Computed values

bismuth sulphide [C2/c]; rVV10; ΔHf -0.46 eV atom⁻¹; vs lab value: Bi2S3 (orthorhombic, Pnma): formation enthalpy = -143.1 kJ/mol (298 K)
Rh2PdAuNi4Ge4 [I4mm]; MACE-MPA-0 (machine-learned potential); isotropic aggregate VS 1.804 km s⁻¹; Debye temperature from elastic constants 253.4 K
K2AuAs [Cmcm]; PET-OMAD-S+D3(BJ) (machine-learned potential); Hill shear modulus 15.08 GPa; isotropic Young's modulus in the Voigt–Reuss–Hill (VRH) scheme 38.27 GPa; Poisson's ratio νH in the Hill approximation 0.269; speed of sound (longitudinal, polycrystalline) 2.935 km s⁻¹; isotropic aggregate VS 1.649 km s⁻¹; Debye temperature from elastic constants 183.9 K
Cs2HgIBr3 [Immm]; DFT (r2SCAN) (remark: without LO-TO splitting); highest Γ-point phonon frequency 127 cm⁻¹
hexagonal Ti3Sn; r2SCAN+rVV10; electronic DOS in a window of about ±0.2 eV centered on the Fermi energy 1.015 states/eV per atom
Sr3As2P [P-62m]; r2SCAN+rVV10; electron effective mass m* 0.21 m0
CsYSTe [R3m]; DFT (PBEsol); bulk modulus B 37 GPa
Sn5GeSi2C2 [Cm]; AM05; volume 22.3 Å^3/atom
NbV2SiC4 [P3m1]; DFT (PBEsol) (remark: without LO-TO splitting); highest Γ-point phonon frequency 740 cm⁻¹
BeCd3Te3S [Cm]; AM05; ΔHf -0.42 eV atom⁻¹
gold boride (Au2B) [Pnnm]; SCAN+rVV10; volume 15.0 Å^3/atom
Li2AgAsS4 [I-42m], (100)-plane biaxial strain: +4.5%, cell clamped out of plane; DFT (r2SCAN); energy difference ΔE with respect to the unstrained lattice 19.87 meV per atom; mean biaxial stress (tension positive) 3.073 GPa
CdIn2GeAs4 [I-42m]; hybrid DFT (HSE06); theoretical smallest direct gap 0.430 eV
manganese tin germanide (Mn3SnGe2) [P6/mmm]; HSE12s (remark: doubtful: it relaxed to a cell whose proportions differ from the given one's by over 8%); electronic DOS in a window of about ±0.2 eV centered on the Fermi energy 0.296 states/eV per atom; spin polarisation in the vicinity of the Fermi level 22.33 %; largest local spin magnetic moment μ_spin 4.426 μB
gallium aluminum arsenide (GaAl2As3) [P3m1], (11-20) biaxial strain, ε = +2.4%; DFT (LDA); volume 23.1 Å^3/atom
Cd5ZnS5Se [P3m1]; DFT (PBEsol); theoretical smallest direct gap 1.075 eV
B2NP [P3m1], (10-10)-plane biaxial strain: +3%, cell clamped out of plane; hybrid DFT (HSE06); ⟨dNN⟩ 1.706 Å; minimum first-shell distance around N 1.628 Å; longest N–neighbour distance in the first coordination sphere 1.786 Å
KAgCdSeS [P-1]; DFT (PBEsol) (remark: doubtful: the cell and its end members may not have kept one structure); ΔE_mix vs. P2/c KAgCdSe2 and P2/c KAgCdS2 -0.112 meV per atom
PdGeTe [Pmn2_1]; DFT (r2SCAN); resistivity ρ at 300 K 32.3 μΩ-cm
NbNi5 intermetallic [F-43m], at a pressure of 2 GPa; DFT (LDA); electronic DOS in a window of about ±0.2 eV centered on the Fermi energy 0.734 states/eV per atom
β-trisilicon tetranitride; DFT (r2SCAN); a-axis lattice constant 7.606 Å; cell length c 2.906 Å; crystal density 3.201 g/cm3; ⟨dNN⟩ 1.732 Å; minimum first-shell distance around Si 1.729 Å; longest Si–neighbour distance in the first coordination sphere 1.736 Å; vs lab value: a = 7.608, c = 2.911 Å (β), density = 3.2 g/cm³ (β, whisker)
rubidium silver scandium sulfide (RbAgSc2S4) [P-6m2], keeping the RbKSc2S4 lattice; DFT (PBEsol); lowest zone-centre optic mode frequency (negative when imaginary) -38.59 cm⁻¹; relative permittivity εr (electronic contribution, averaged over directions) 6.952; long-wavelength index of refraction (isotropic average) 2.637; optical birefringence (extraordinary minus ordinary) -0.269
AlGa3P2As2 [P3m1], at 4 GPa; DFT (r2SCAN); a-axis lattice constant 3.863 Å; cell length c 12.75 Å; crystal density 4.516 g/cm3; ⟨dNN⟩ 2.360 Å
tantalum niobium tin sulfide (Ta2NbSnS8) [Pmm2]; DFT (LDA); electronic DOS in a window of about ±0.4 eV centered on the Fermi energy 0.534 states/eV per atom
As3P [P-1]; r2SCAN+rVV10 (remark: doubtful: the gap is so narrow that the bands may be crossed or inverted); theoretical smallest direct gap 0.029 eV
L21 NbRu2Al, +0.8% axial strain in the [001] direction; DFT (PBEsol); volume 14.4 Å^3/atom; vs lab value: unstrained NbRu2Al (Fm-3m): volume = 14.43 Å³/atom (diffraction)
ZrTiSi [I4/mmm]; HSE03; volume 17.4 Å^3/atom
Cd5ZnSSe5 [R3], (0001) biaxial strain, ε = +1%; DFT (PBEsol); energy difference ΔE with respect to the unstrained lattice 1.500 meV per atom; mean biaxial stress (tension positive) 0.901 GPa
barium aluminum molybdenum oxide (Ba3Al2MoO9) [P-3m1]; B3LYP+SOC; lowest zone-centre optic mode frequency (negative when imaginary) -102.2 cm⁻¹
Sn2GeSi2 [R-3m], +1.6% biaxial strain in the (0001) plane, other dimensions held; DFT (r2SCAN); electronic DOS in a window of about ±0.2 eV centered on the Fermi energy 0.073 states/eV per atom; energy difference ΔE with respect to the unstrained lattice 5.794 meV per atom; mean biaxial stress (tension positive) 2.200 GPa
MnGa2Al6 intermetallic [P-62m]; AM05; volume 15.4 Å^3/atom
lithium silver gallium selenide (LiAgGa2Se4) [I-4]; r2SCAN+D3(BJ); total (electronic + ionic) dielectric constant 8.9